## MgGeO2 (P4mm, No. 99)
vdW-DF-cx results
directionally averaged hole effective mass (harmonic mean): 1.159 mₑ

## CoNiSi4 (P4/mmm, No. 123)
GFN1-xTB (tight binding) results
volume per atom: 14.2 Å³/atom

## Zn3SSeTe (Imm2, No. 44)
PBE results
crystal density: 4.968 g cm⁻³
mean NN distance: 2.472 Å
unit-cell edge length a: 4.103 Å
length of lattice vector b: 4.104 Å
cell parameter along the c axis: 17.26 Å
average nearest-neighbor distance at the 4-coordinate Zn site: 2.509 Å

## Ga8P3As5 (P2)
CHGNet 0.3.0 (machine-learned potential) results
volume per atom: 22.5 Å³/atom

## rammelsbergite (NiAs2), biaxially strained by -1.6% in the (001) plane
PBEsol results
density of states within about 0.2 eV of the Fermi energy: 0.379 states/eV per atom
total energy per atom referenced to zero strain: 5.468 meV per atom
⟨σ_∥⟩ (tension positive): -3.476 GPa

## C-type Lu2Si2O7, biaxially strained by +3% in the (001) plane
PBE results
unit-cell edge length a: 6.966 Å
length of lattice vector b: 9.135 Å
cell parameter along the c axis: 4.625 Å
crystal density: 6.002 g cm⁻³
mean NN distance: 1.752 Å
shortest Si–neighbor distance in the first coordination shell: 1.647 Å
experiment: Lu2Si2O7 (C2/m): a = 6.762, b = 8.835, c = 4.711 Å (293 K, X-ray diffraction, on the paper's own axes); unstrained Lu2Si2O7 (thortveitite type, monoclinic, C2/m): density 6.23 g/cm³

## ReBiO4 (Cmcm, No. 63), -2% axial strain in the [001] direction
LDA results
unit-cell edge length a: 3.845 Å
length of lattice vector b: 15.06 Å
cell parameter along the c axis: 5.358 Å
crystal density: 9.830 g cm⁻³
mean NN distance: 1.986 Å
shortest Re–neighbor distance in the first coordination shell: 1.856 Å
experiment: ReBiO4 (Cmcm): a = 3.839, b = 14.914, c = 5.534 Å (diffraction, on the paper's own axes)

## MgBr2 (R-3m)
GW (G₀W₀@PBEsol) results
computed smallest valence-to-conduction band gap at the same k-point: 6.501 eV
experiment: MgBr2 (P-3m1): band gap 8.2 eV